DFT results

| Crystal | Space group | Case | Method | Remark | Result | experiment |
|---|---|---|---|---|---|---|
| Al3N2P | P3m1 | C substituting for N (site 4 of 4), doped with 8.33% carbon | r²SCAN | - | DOS within ~0.4 eV of EF 0.059 states/eV per atom | - |
| Ta3Fe intermetallic | Fm-3m | - | EAM (force field) | - | GH 44.69 GPa; Young's modulus E in the Hill approximation 123.5 GPa; enthalpy of mixing ΔH_mix with respect to pure Im-3m tantalum and Im-3m iron -272.2 meV/atom; Hill-averaged Poisson ratio 0.381; speed of sound (longitudinal, polycrystalline) 3.846 km s⁻¹; vt (polycrystal) 1.684 km s⁻¹ | - |
| ordered Sn0.375Ge0.625S0.5Se0.5 | Pm | 2D form, 2 monolayers | r2SCAN+rVV10 | - | computed energy gap 0.63 eV | - |
| cesium barium iodide CsBaI3 | Pnma | (0 1 0) surface, d_slab = 5.2 Å | PBE0@PBE | - | computed smallest direct gap 5.752 eV | - |
| ZnO | P42/mnm | neutral O interstitial, under +3% of biaxial strain in the (001) plane, 32-atom cell | HSE06+D4 | - | computed max. energy gap near EF 2.632 eV; computed energy of the lowest unoccupied state relative to the highest occupied state 2.632 eV | undoped ZnO (phase not stated): band gap 3.37 eV (bulk literature value) |
| ordered Sn0.2Ge0.8Se0.2Te0.8 | Cm | Sb substituting for Te (site 1 of 4), 1/12 substitution | GGA-PBEsol | - | a-axis length 7.125 angstrom; b lattice parameter 4.165 angstrom; lattice parameter c 17.48 angstrom; average of the 6 shortest interatomic distances from the doping site 2.865 angstrom; relative change in volume per atom -1.465 % | - |
| ZrTiO4 | P21212 | (010) surface, 5.1 Å film | GGA-PBE | - | surface formation energy 0.90 J/m2 | - |
| γ-indium(II) selenide | R3m | - | MACE-MPA-0+D3(BJ) (machine-learned potential) | - | volume per atom 30.2 Å³/atom | - |
| Rh (elemental rhodium) | - | (0001) surface slab, thickness ≈ 11 Å, Pd substituted for the outermost Rh | MS2 | - | E_vac − EF 5.17 eV | - |
| L10 MnGa | P4/mmm | (110) surface, 9.6 Å film | LDA | doubtful: it includes the strain energy of another functional's geometry | surface formation energy 2.03 J/m2 | - |
| ordered In0.6Al0.4As0.8Sb0.2 | R3m | - | GGA-PBE | - | elastic constant C44 24.44 GPa | - |
| strontium scandium vanadium oxide Sr2ScVO6 | I4/m | - | SevenNet-l3i5 (machine-learned potential) | - | lowest optical phonon frequency at Γ (imaginary shown as negative) -35.27 cm^-1 | - |
| SnGeO4 | Pmn21 | - | GGA-PBE | - | a-axis length 3.084 angstrom; b lattice parameter 9.312 angstrom; lattice parameter c 4.617 angstrom; theoretical density 6.396 g/cm³; ⟨dNN⟩ 1.955 angstrom; shortest interatomic distance 1.902 angstrom | - |
| Pt2Si (diplatinum silicide) | I4/mmm | (1 0 0) surface, d_slab = 3.9 Å | GGA-PBEsol | - | surface formation energy 1.80 J/m2 | - |
| CsCl-type BeCo | - | Cu substituting for Be, 1/16 substitution | r²SCAN | - | a-axis length 2.598 angstrom; average of the 8 shortest interatomic distances from the doping site 2.311 angstrom; relative change in volume per atom 2.781 % | - |
| ordered AlSb0.4P0.4As0.2 | C2 | - | GGA-PBE | - | avg. distance from P to its 4 NNs 2.410 angstrom; avg. distance from Sb to its 4 NNs 2.665 angstrom | - |
| Ba2CuO3 | Immm | (001) surface, 19.4 Å film | GGA-PBEsol | - | surface formation energy 0.48 J/m2 | - |
| InS (indium(II) sulfide) | Pnnm | - | GGA-PBE | - | a-axis length 4.884 angstrom; b lattice parameter 10.68 angstrom; lattice parameter c 3.997 angstrom; theoretical density 4.679 g/cm³; ⟨dNN⟩ 2.544 angstrom; shortest interatomic distance 2.544 angstrom | a = 4.451, b = 10.65, c = 3.946 Å (orthorhombic, single crystal, 275 K, single-crystal X-ray diffraction, on the paper's own axes), density 5.18 g/cm³ |
| InBAlAs3 | Imm2 | - | LDA | doubtful: it includes the strain energy of another functional's geometry | enthalpy of formation 0.00 eV atom⁻¹ | - |
| zinc-blende gallium monophosphide | - | (1 1 0) surface, d_slab = 9.6 Å | PBE+D3(BJ) | - | EA 4.38 eV | electron affinity 3.45 eV (single crystal, (110) face, cleaved surface, approximate preliminary value, photoemission) |
| MgY2NiAg intermetallic | Cmmm | - | LDA | - | enthalpy of formation -0.39 eV atom⁻¹ | - |
| ordered HfS0.5SeTe0.5 | P3m1 | neutral Te self-interstitial, supercell size: 24 atoms | PBE+D3(BJ) | doubtful | DOS within ~0.4 eV of EF 0.163 states/eV per atom | - |
| GeSi2N4 | P21/m | - | PET-OMAD-S (machine-learned potential) | - | volume per atom 11.1 Å³/atom | - |
| In3GaTe4 | Cmcm | - | r²SCAN | doubtful: the gap is so narrow that the bands may be inverted | average electron effective mass 0.17 m_e | - |